First-principles data

crystal	space group	system	functional	volume [Å³/atom]	experiment
tetragonal Mn2Pt3Al	P4mm, #99	-	PET-OMat-S (machine-learned potential)	15.2	-
trigonal Ta3Cr2Mo4	P-3m1, #164	-	PBEsol	15.2	-
tetragonal BeCaTe2	I-42d, #122	-	r2SCAN	28.9	-
tetragonal ordered CdSn0.5Si0.5P2	I-4, #82	-	PET-OMAD-S (machine-learned potential)	22.9	-
rhombohedral Ta2W3Mo2	R-3m, #166	+2% isotropic strain within the (0001) plane	LDA	16.1	-
orthorhombic ordered Ba0.75Sr0.25O	Cmmm, #65	-	rigid-ion Morse (force field)	19.8	-
orthorhombic SrAg2Sn2	Pmmn, #59	-	LDA	23.9	SrAg2Sn2 (I4/mmm): volume = 25.58 Å³/atom (diffraction)
rhombohedral KInF3	R3, #146	-	r2SCAN	18.9	-
rhombohedral HgIn4Sb4Se	R3m, #160	-0.8% strain applied along the [11-20] axis	SOGGA	33.1	-
orthorhombic CsMg2Ca2As3	Pmmm, #47	-	r2SCAN	31.8	-
MAX-phase V2GaC	-	+1% strain applied along the [1-100] axis	r2SCAN	11.8	-
IrAsTe	Pca21	-2.25% uniaxial strain along [010]	HSE06	19.3	-
orthorhombic carbon ditelluride	Pnma, #62	-	rVV10	33.8	-
MgCd5Se6	P-62m	-	vdW-DF-cx	27.1	-
orthorhombic AuCuZn2	Pmmn, #59	-1.6% isotropic strain within the (001) plane	HSEsol	13.8	unstrained AuCuZn2 (Fm-3m): volume = 14.38 Å³/atom (diffraction)
cubic MnCo7	Fm-3m, #225	+0.5% isotropic strain within the (110) plane	MEAM (force field)	11.2	-
monoclinic Rh3ReAs4	Pm, #6	-2% isotropic strain within the (001) plane	PET-OMAD-S (machine-learned potential)	15.1	-
monoclinic C2H6Hg	P2_1/c, #14	-	r2SCAN+D3(BJ)	10.6	-
tetragonal ZrNb9	P4/mmm, #123	-	r2SCAN	18.5	-
tetragonal CrFe5Al4	P4/mmm, #123	+2.25% strain applied along the [001] axis	MACE-MPA-0 (machine-learned potential)	11.7	-
monoclinic In5N3As2	C2, #5	-	PET-OMat-S (machine-learned potential)	20.5	-
hexagonal SnSi2	P6/mmm, #191	-	PBEsol	19.5	-
Sr3WO6	C2/m	+1% biaxial strain in the (010) plane	PBEsol	14.9	-
SrCa3Po4	Pm-3m	+0.5% biaxial strain in the (110) plane	PET-MAD-S 1.6 (machine-learned potential)	36.1	-
Ge5SSe2Te2	R-3m	at 1 GPa	SOGGA11	21.6	-
tetragonal Sc2Ir3PdSi4	P-4m2, #115	-	SevenNet-0 (machine-learned potential)	16.2	-
trigonal TiIrCuAl5	P3m1, #156	+3% isotropic strain within the (0001) plane	PET-OMAD-S (machine-learned potential)	15.9	-
orthorhombic DyRu2BP	Cmcm, #63	-1.5% isotropic strain within the (001) plane	PBEsol	14.4	-
orthorhombic MnFe2Si3	Cmmm, #65	-	r2SCAN	13.2	-
D022 Pd3In	-	-	r2SCAN	16.1	-
monoclinic C24H16	P2_1, #4	-	rVV10	9.1	volume = 9.31 Å³/atom (293 K, diffraction)
tetragonal SbPS	P4/nmm, #129	-	r2SCAN+D3(BJ)	19.6	-